Simulation summary

| formula | space group | experimental value | theory | remark | result |
|---|---|---|---|---|---|
| Sc$_{4}$CoNi$_{2}$ | No. 139 | - | DFT (r2SCAN) | - | largest site-resolved magnetic moment 1.35 μ_B; magnetization 0.16 T; magnitude of the spin polarization at the Fermi level 32 %; energy of the lowest non-ferromagnetic order relative to the ferromagnetic state 17 meV per magnetic atom |
| naquite (iron monosilicide) | - | FeSi (phase not stated): saturation moment per atom = 0.1 μB (5 K, disordered alloy, per Fe atom, magnetisation measurements) | DFT (r2SCAN) | the magnetic order is undecided | largest site-resolved magnetic moment 1.50 μ_B; magnetization 0.00 T; magnitude of the spin polarization at the Fermi level 0.00 %; energy of the lowest non-ferromagnetic order relative to the ferromagnetic state -1.9 meV per magnetic atom |
| YMnB | No. 129 | - | DFT (r2SCAN) | the magnetic order is undecided | largest site-resolved magnetic moment 2.11 μ_B; magnetization 0.48 T; magnitude of the spin polarization at the Fermi level 11 %; energy of the lowest non-ferromagnetic order relative to the ferromagnetic state 4 meV per magnetic atom |
| AgCuF$_{4}$ | No. 14 | - | r2SCAN+U | - | largest site-resolved magnetic moment 0.78 μ_B; magnetization 0.00 T; energy of the lowest non-ferromagnetic order relative to the ferromagnetic state -35 meV per magnetic atom |
| tetragonal iron hemiboride | - | ordered moment = 1.9 μB (tetragonal CuAl2-type, for Fe), saturation magnetisation = 1.51 T (293 K) | DFT (r2SCAN) | - | largest site-resolved magnetic moment 2.45 μ_B; magnetization 1.97 T; magnitude of the spin polarization at the Fermi level 58 %; energy of the lowest non-ferromagnetic order relative to the ferromagnetic state 164 meV per magnetic atom |
| Gd$_{3}$InO$_{6}$ | No. 206 | - | DFT (r2SCAN) | - | largest site-resolved magnetic moment 6.85 μ_B; magnetization 0.00 T; energy of the lowest non-ferromagnetic order relative to the ferromagnetic state -5 meV per magnetic atom |
| Mn5O8 | C2/m | ordered moment = 2.4 μB (for Mn, 9 K, neutron powder diffraction) | DFT (r2SCAN) | - | largest site-resolved magnetic moment 3.97 μ_B; magnetization 0.00 T; energy of the lowest non-ferromagnetic order relative to the ferromagnetic state -42 meV per magnetic atom |
| Mg$_{8}$V$_{5}$O$_{16}$ | No. 12 | - | DFT (r2SCAN) | - | largest site-resolved magnetic moment 1.55 μ_B; magnetization 0.00 T; energy of the lowest non-ferromagnetic order relative to the ferromagnetic state -38 meV per magnetic atom |
| CaV$_{13}$O$_{18}$ | No. 1 | - | r2SCAN+U | - | largest site-resolved magnetic moment 1.90 μ_B; magnetization 0.00 T; energy of the lowest non-ferromagnetic order relative to the ferromagnetic state -133 meV per magnetic atom |
| Na$_{5}$Co$_{3}$F$_{12}$ | No. 189 | - | r2SCAN+U | the magnetic order is undecided | largest site-resolved magnetic moment 2.81 μ_B; magnetization 0.49 T; magnitude of the spin polarization at the Fermi level 100 %; energy of the lowest non-ferromagnetic order relative to the ferromagnetic state 0.0 meV per magnetic atom |
| RbNaCoO$_{3}$ | No. 15 | - | r2SCAN+U | - | largest site-resolved magnetic moment 2.14 μ_B; magnetization 0.00 T; energy of the lowest non-ferromagnetic order relative to the ferromagnetic state -21 meV per magnetic atom |
| CuNiMnO$_{4}$ | No. 74 | - | r2SCAN+U | the magnetic order is undecided | largest site-resolved magnetic moment 2.66 μ_B; magnetization 0.00 T; energy of the lowest non-ferromagnetic order relative to the ferromagnetic state -57 meV per magnetic atom |
| NbTeSe | No. 160 | - | DFT (r2SCAN) | the magnetic order is undecided | largest site-resolved magnetic moment 0.53 μ_B; magnetization 0.13 T; magnitude of the spin polarization at the Fermi level 60 %; energy of the lowest non-ferromagnetic order relative to the ferromagnetic state 1 meV per magnetic atom |
| MnFe$_{3}$Al$_{4}$ | No. 139 | - | DFT (r2SCAN) | - | largest site-resolved magnetic moment 3.19 μ_B; magnetization 0.65 T; magnitude of the spin polarization at the Fermi level 30 %; energy of the lowest non-ferromagnetic order relative to the ferromagnetic state -90 meV per magnetic atom |
| NaBi$_{2}$FeO$_{6}$ | No. 146 | - | r2SCAN+U | - | largest site-resolved magnetic moment 3.97 μ_B; magnetization 0.00 T; energy of the lowest non-ferromagnetic order relative to the ferromagnetic state -3 meV per magnetic atom |
| Cd$_{2}$MnTe$_{3}$ | No. 156 | - | r2SCAN+rVV10 | - | largest site-resolved magnetic moment 4.38 μ_B; magnetization 0.00 T; energy of the lowest non-ferromagnetic order relative to the ferromagnetic state -45 meV per magnetic atom |
| CuInCr$_{4}$Te$_{8}$ | No. 216 | - | DFT (r2SCAN) | - | largest site-resolved magnetic moment 3.17 μ_B; magnetization 0.37 T; magnitude of the spin polarization at the Fermi level 58 %; energy of the lowest non-ferromagnetic order relative to the ferromagnetic state 5 meV per magnetic atom |
| MgMnZr$_{2}$O$_{6}$ | No. 146 | - | DFT (r2SCAN) | - | largest site-resolved magnetic moment 4.10 μ_B; magnetization 0.00 T; energy of the lowest non-ferromagnetic order relative to the ferromagnetic state -5 meV per magnetic atom |
| Fe5B2 | Cmmm | - | DFT (r2SCAN) | - | largest site-resolved magnetic moment 2.83 μ_B; magnetization 2.09 T; magnitude of the spin polarization at the Fermi level 10 %; energy of the lowest non-ferromagnetic order relative to the ferromagnetic state 33 meV per magnetic atom |
| half-Heusler MnNiSb | - | ordered moment = 3.85 μB (half-Heusler, for Mn, spin moment only, XMCD sum rules), saturation magnetisation = 0.84 T (cubic, 298 K) | DFT (r2SCAN) | - | largest site-resolved magnetic moment 3.89 μ_B; magnetization 0.93 T; magnitude of the spin polarization at the Fermi level 55 %; energy of the lowest non-ferromagnetic order relative to the ferromagnetic state 161 meV per magnetic atom |
| LiNb$_{2}$O$_{5}$ | No. 2 | - | DFT (r2SCAN) | the magnetic order is undecided | largest site-resolved magnetic moment 0.40 μ_B; magnetization 0.13 T; energy of the lowest non-ferromagnetic order relative to the ferromagnetic state 3 meV per magnetic atom |
| Ti4In3 | P63/m | - | DFT (r2SCAN) | - | largest site-resolved magnetic moment 1.04 μ_B; magnetization 0.00 T; magnitude of the spin polarization at the Fermi level 0.00 % |
| CuMg$_{30}$MnO$_{32}$ | No. 123 | - | r2SCAN+U | the magnetic order is undecided | largest site-resolved magnetic moment 4.18 μ_B; magnetization 0.08 T; energy of the lowest non-ferromagnetic order relative to the ferromagnetic state -13 meV per magnetic atom |
| Li$_{2}$TcF$_{6}$ | No. 136 | - | DFT (r2SCAN) | the magnetic order is undecided | largest site-resolved magnetic moment 1.74 μ_B; magnetization 0.00 T; energy of the lowest non-ferromagnetic order relative to the ferromagnetic state -0.4 meV per magnetic atom |